{"formula": "In4GaN5", "sg": "R3m", "xc": "PET-MAD-S 1.6+D3(BJ) (machine-learned potential)", "bulk modulus [GPa]": 148}
{"formula": "FePtPd", "sg": "Imm2", "xc": "DFT-PBE", "volume [Å³ per atom]": 14.6}
{"formula": "SiNbCN", "sg": "#160", "xc": "PET-OMat-S (machine-learned potential)", "formation energy [eV per atom]": -0.20}
{"formula": "Al₄In₄NP₇", "sg": "#8", "xc": "SevenNet-0 (machine-learned potential)", "elastic Debye temperature [K]": 326.1}
{"formula": "In₂NCl", "sg": "#160", "xc": "PET-OMAD-S+D3(BJ) (machine-learned potential)", "remark": "without LO-TO splitting", "highest zone-center phonon [cm⁻¹]": 539}
{"formula": "arsenopyrite FeAsS", "case": "-3% (100) biaxial strain", "xc": "DFT (LDA)", "electron effective mass [electron masses]": 2.19}
{"formula": "ordered WS₁.₇₅Se₀.₂₅", "sg": "#156", "xc": "optB88-vdW", "remark": "doubtful", "electron effective mass [electron masses]": 0.61}
{"formula": "MoS₂", "case": "two-dimensional crystal, uniaxial Δa/a_0 = -0.5%, with a the shortest lattice vector", "xc": "MACE-MPA-0 (machine-learned potential)", "energy relative to the unstrained cell [meV/atom]": 0.343, "uniaxial stress, positive in tension [N/m]": -0.738}
{"formula": "TaLa₂KO₆", "sg": "#14", "xc": "DFT-PBEsol", "formation energy [eV per atom]": -3.12}
{"formula": "PbSnO3", "sg": "I4/m", "xc": "DFT-PBEsol", "formation energy [eV per atom]": -1.43}
{"formula": "ZrGeO₄", "sg": "#11", "xc": "SevenNet-l3i5 (machine-learned potential)", "shear modulus (Hill average) [GPa]": 42.94, "Young's modulus (Hill average) [GPa]": 111.0, "Poisson's ratio (Hill average)": 0.293, "longitudinal speed of sound in a polycrystal [km/s]": 5.277, "transverse speed of sound in a polycrystal [km/s]": 2.856, "elastic Debye temperature [K]": 414.7}
{"formula": "VZrC₂", "sg": "#12", "case": "uniaxial strain ε = +0.8% along [100]", "xc": "PET-OMat-S (machine-learned potential)", "volume [Å³ per atom]": 11.0}
{"formula": "VWS2Se2", "case": "sheet, on the lattice of NbWS2Se2", "xc": "MS2", "remark": "doubtful", "work function [eV]": 5.49}
{"formula": "ordered Sn₀.₂Si₀.₈C", "sg": "#119", "xc": "DFT-PBEsol", "calculated smallest direct gap [eV]": 1.114}
{"formula": "Mg5ZnS6", "sg": "C2/m", "xc": "DFT-PBEsol", "remark": "doubtful", "hole mass (harmonic mean over directions) [m_e]": 0.744}
{"formula": "TiO2", "sg": "Fm-3m", "case": "on the lattice of HfO2", "xc": "DFT-PBEsol", "hole mass (harmonic mean over directions) [m_e]": 0.576, "lab value": "unstrained TiO2 (anatase, I41/amd): hole mass = 0.8 m_e"}
{"formula": "NbW3Si8", "sg": "Cmmm", "case": "+2% uniaxial strain along [010]", "xc": "MACE-MPA-0 (machine-learned potential)", "volume [Å³ per atom]": 13.8}
{"formula": "Al₃Ga₄Sb₇", "sg": "#160", "xc": "PET-OMat-S (machine-learned potential)", "formation energy [eV per atom]": -0.14}
{"formula": "PbLiMg₁₀", "sg": "#189", "xc": "DFT-PBE", "density of states within about 0.4 eV of the Fermi level [states/eV per atom]": 0.369}
{"formula": "Sn₂GeTe₃", "sg": "#164", "case": "+1% (11-20) biaxial strain", "xc": "DFT-PBE", "remark": "doubtful: so small a gap may close between the k-points", "calculated band gap [eV]": 0.06}
{"formula": "BaSrCa2Sn2", "sg": "Pmn21", "case": "+5.4% shear strain between [001] and [100]", "xc": "DFT-PBEsol", "remark": "doubtful: the gap is so narrow that the bands may be inverted", "hole mass (harmonic mean over directions) [m_e]": 0.376}
{"formula": "PbTeO₃", "sg": "#11", "case": "uniaxial strain ε = -1% along [010]", "xc": "DFT-r2SCAN", "hole mass (harmonic mean over directions) [m_e]": 1.715, "energy relative to the unstrained cell [meV/atom]": 0.452, "uniaxial stress, positive in tension [GPa]": -0.730}
{"formula": "PbHfBa₂O₆", "sg": "#123", "xc": "SevenNet-0 (machine-learned potential)", "elastic constant C44 [GPa]": 66.98}
{"formula": "AlGaIn₂O₆", "sg": "#8", "xc": "DFT-PBE", "formation energy [eV per atom]": -1.85}
{"formula": "WC-type ZrTe", "xc": "DFT-PBE", "mean Fermi velocity [10⁵ m/s]": 2.729}
{"formula": "ordered GaTe₀.₅Se₀.₅", "sg": "#187", "case": "uniaxial strain ε = -3% along [1-100]", "xc": "revPBE+D3(BJ)", "remark": "doubtful", "electron effective mass [electron masses]": 0.08}
{"formula": "Rb₅PI₂", "sg": "#123", "xc": "DFT-PBEsol", "hole mass (harmonic mean over directions) [m_e]": 1.934}
{"formula": "rocksalt TaC", "case": "at p = 2.5 GPa", "xc": "DFT-PBEsol", "volume [Å³ per atom]": 10.9, "lab value": "TaC (Fm-3m) at ambient pressure: volume = 11.04 Å³/atom (diffraction)"}
{"formula": "SnO₂", "sg": "#154", "xc": "PBE+U", "volume [Å³ per atom]": 17.8, "lab value": "SnO2 (P42/mnm): volume = 11.92 Å³/atom (diffraction)"}
{"formula": "KTiOSe", "sg": "Pmm2", "xc": "DFT-PBE", "magnetic moment [μB per atom]": 0.25}
{"formula": "VTiSe₂Te₂", "case": "two-dimensional crystal, biaxial in-plane strain ε = -1%", "xc": "DFT-PBE", "remark": "doubtful", "work function [eV]": 4.58}
{"formula": "SnGeO2", "case": "sheet", "xc": "DFT-PBE", "remark": "doubtful", "hole mass (harmonic mean over directions) [m_e]": 2.392}